First-principles data

DFT (PBEsol) run on NaRbSb2S4 [C2] finished: polycrystalline transverse sound velocity = 1.278 km s⁻¹, θD^el = 140.9 K
B1WC run on delafossite AlAgO2 [R-3m], +1.6% biaxial strain parallel to (10-10) finished: volume = 11.1 A^3/atom; vs measured: unstrained AlAgO2 (P63/mmc): volume = 11.09 Å³/atom (diffraction)
SOGGA run on chalcopyrite CdSiAs2 finished: formation energy = -0.07 eV atom⁻¹; vs measured: formation enthalpy = -74.5 kJ/mol
HSE06+D3 run on LuHAt2 [P63/mmc] finished: volume = 27.9 A^3/atom
PET-OMat-S+D3(BJ) (machine-learned potential) run on sphalerite ZnSe, +3% axial strain in the [110] direction finished: elastic strain energy = 4.529 meV/atom, uniaxial stress (+ tensile, − compressive) = 2.119 GPa
rVV10 run on PtSn2S3Se3 [P3m1], +1.2% axial strain in the [0001] direction finished: softest optical mode frequency at q = 0 (negative if unstable) = 21.09 cm⁻¹
SevenNet-0 (machine-learned potential) run on lanthanum gallium aluminum germanide (La2GaAl2Ge) [P-6m2], +0.5% biaxial strain parallel to (0001) finished: elastic strain energy = 0.425 meV/atom, mean in-plane normal stress in the tension-positive convention = 0.554 GPa
hybrid DFT (HSE06) run on Nb-Ni compound Nb2Ni [Fmmm] finished: near-Fermi-level density of states (DOS, window half-width ≈ 0.4 eV) = 0.632 states/eV per atom, highest Gamma-point phonon wavenumber of the calculated cell = 262.4 cm⁻¹